According to DFT-r2SCAN, CsCl-type CuPd (remark: doubtful) has a density of states within about 0.2 eV of the Fermi energy of 0.587 states/eV per atom.
At the AM05 level, fcc iridium (+2.4% [001] uniaxial strain) shows a density of states within about 0.2 eV of the Fermi energy of 0.916 states/eV per atom, an average electron speed at the Fermi level of 7.892 10⁵ m/s, an unscreened plasma energy averaged over polarisation directions of 10.57 eV, an intraband plasma frequency ω_p (E ∥ ab) of 10.51 eV, a free-carrier plasma energy in the c direction of 10.68 eV and a ρ × λ (directional average) of 3.718 10⁻¹⁶ Ω m². Measurements on Ir (Fm-3m) find a product of resistivity and mean free path of 3.8 10⁻¹⁶ Ω m² (film, 295 K, by Fuchs' model, Fuchs-Sondheimer fit of resistivity against thickness).